Calculated properties

MN15 predicts that stannite Cu2HgSnS4 has a calculated widest gap near the Fermi level of 2.176 eV and a calculated gap between filled and empty levels of 2.176 eV. In experiments on Cu2HgSnS4 (I-42m), the band gap is 0.83 eV (powder, UV/Vis/NIR diffuse reflectance). r2SCAN gives a neutral vacancy on the Se sublattice in a sheet of NiSe2 (36-atom cell) a calculated widest gap near the Fermi level of 0.277 eV and a calculated gap between filled and empty levels of 0.277 eV. MGGAC predicts that a neutral interstitial H atom in BaPbOsO6 in P312, #149 (27-atom cell) has a calculated widest gap near the Fermi level of 0.605 eV and a calculated gap between filled and empty levels of 0.000 eV. HSE06 gives a neutral Cd interstitial in ordered Cd0.125Zn0.875S0.875Se0.125 in Pm, #6 (32-atom cell) a calculated widest gap near the Fermi level of 0.838 eV and a calculated gap between filled and empty levels of 0.793 eV.